[PET-OMat-S (machine-learned potential)] Li2ZnGeTe4 (I-4): bulk elastic modulus = 26 GPa
[r2SCAN+SOC] Sn2F3Cl (Cmcm): mean atomic volume = 21.1 A^3/atom [experiment: Sn2F3Cl (P212121): volume = 20.39 Å³/atom (diffraction)]
[OFR2] Zr2NbCo2 intermetallic (Immm), +2.4% (001) biaxial strain: average DOS within approximately ±0.2 eV of the Fermi level = 0.873 states/eV per atom
[rVV10] Sn2CrMoS8 (P3m1) (remark: not the ground state; doubtful: differences from other cells or methods may come from unequal k-meshes, smearings or other settings): min. optical phonon freq. at Γ (imag. as negative) = -55.40 cm^-1
[LDA] ordered Mg0.25Cd0.75Se (P-43m) (remark: doubtful: it includes the strain energy of another functional's geometry): enthalpy of formation = -0.69 eV per atom
[PET-MAD-S 1.6 (machine-learned potential)] ScB3As4 (P-4m2): min. optical phonon freq. at Γ (imag. as negative) = 43.33 cm^-1
[HSE] potassium indium selenide (KInSe) (Cmcm), fixed KAuSe cell: min. optical phonon freq. at Γ (imag. as negative) = -82.62 cm^-1
[BEEF-vdW] V4WFe intermetallic (Cmmm): average DOS within approximately ±0.2 eV of the Fermi level = 0.585 states/eV per atom
[LDA] ScGa4N5 (I4/m): theoretical min. direct gap = 1.842 eV
[GGA-PBEsol] beryllium zinc sulfide (BeZn3S4) (P3m1): min. optical phonon freq. at Γ (imag. as negative) = 59.36 cm^-1, average high-frequency dielectric constant = 5.853, average lattice thermal conductivity at room temperature = 22.39 W/(m·K), lattice contribution to the thermal conductivity normal to the c axis at room temperature = 23.61 W/(m·K), κ_L along the c axis at room temperature = 19.95 W/(m·K), κ_l,avg (300 K, no isotope scattering) = 23.90 W/(m·K)
[HSE] HfTiC2 (Pmmn): θ_D^el = 679.7 K
[GGA-PBEsol] Fe2Pd4CuPt (Cmmm): average DOS within approximately ±0.4 eV of the Fermi level = 0.784 states/eV per atom, spin polarization near the Fermi level = -36.60 %, Hill-averaged shear modulus G_H = 76.48 GPa, Hill-averaged Young's modulus = 204.0 GPa, maximum zone-centre vibrational frequency of the computational cell = 248.7 cm^-1, largest on-site spin moment = 3.239 Bohr magnetons
[GGA-PBEsol] AgInBr2I2 (P1): maximum zone-centre vibrational frequency of the computational cell = 215.0 cm^-1
[PBEsol+D3] MgBeGe2P4 (I-4): enthalpy of formation = -0.27 eV per atom
[GGA-PBEsol] monoclinic disilver carbonate: Hill-averaged shear modulus G_H = 17.72 GPa, Hill-averaged Young's modulus = 48.81 GPa, VRH Poisson's ratio = 0.377, aggregate compressional wave velocity V_P = 3.809 km/s, shear sound speed (polycrystalline) = 1.690 km/s
[PET-OMat-S (machine-learned potential)] trititanium aluminide (Pmmn): mean atomic volume = 16.8 A^3/atom [experiment: Ti3Al (P63/mmc): volume = 16.72 Å³/atom (300 K, diffraction)]
[PBEsol+D3(BJ)] ordered Cs2AuSb0.5P0.5 (Amm2): mean atomic volume = 34.1 A^3/atom
[AK13] Ga3B2As5 (R3m): theoretical bandgap = 0.45 eV
[TM] FeCu3 (P4/mmm): enthalpy of formation = 0.19 eV per atom
[GGA-PBEsol] ordered In0.2Al0.8P0.2Sb0.8 (R3m): enthalpy of formation = -0.13 eV per atom
[r²SCAN] germanium-III: bulk elastic modulus = 69 GPa [experiment: bulk modulus = 76 GPa (Ge-III, st12, pressure derivative fixed at 5, compression)]
[PET-OMat-S (machine-learned potential)] La2S2Te (Immm): enthalpy of formation = -1.99 eV per atom
[r2SCAN+D3(BJ)] magnesium tin oxide (MgSnO2) (I4mm), +0.5% (100) biaxial strain: min. optical phonon freq. at Γ (imag. as negative) = 219.6 cm^-1
[OFR2] Sc3Ru2Ga intermetallic (P4/mmm): average DOS within approximately ±0.4 eV of the Fermi level = 0.473 states/eV per atom
[mBEEF] ordered PdTe1.75Se0.25 (P3m1): enthalpy of formation = -0.41 eV per atom
[WC] YW5 intermetallic (P2/m): average DOS within approximately ±0.4 eV of the Fermi level = 0.647 states/eV per atom
[TM] yttrium cobalt boride (YCo3B2) (P6/mmm), pressure: 10 GPa: average DOS within approximately ±0.2 eV of the Fermi level = 0.517 states/eV per atom
[PET-OMAD-S (machine-learned potential)] beryllium carbide (Be2C3) (Pnnm), uniaxial strain ∥ [010]: +3.6%, transverse dimensions constant: strain energy = 8.340 meV atom⁻¹, σ_uniaxial (tensile > 0) = 8.978 GPa
[PET-MAD-S 1.6 (machine-learned potential)] BaPt4Cd intermetallic (F-43m), +2% (001) biaxial strain: min. optical phonon freq. at Γ (imag. as negative) = 61.72 cm^-1
[WC] NbIr3 (Pm-3m): average DOS within approximately ±0.2 eV of the Fermi level = 0.398 states/eV per atom, average v_F = 6.016 10⁵ m/s
[GGA-PBEsol] scandium monosulphide (P-6m2): average DOS within approximately ±0.2 eV of the Fermi level = 1.333 states/eV per atom, average v_F = 2.240 10⁵ m/s, Hill-averaged shear modulus G_H = 67.20 GPa, Hill-averaged Young's modulus = 166.5 GPa, C11 = 165.9 GPa, C12 = 69.91 GPa
[PET-OMat-S (machine-learned potential)] ZrPSe (Immm): min. optical phonon freq. at Γ (imag. as negative) = 114.1 cm^-1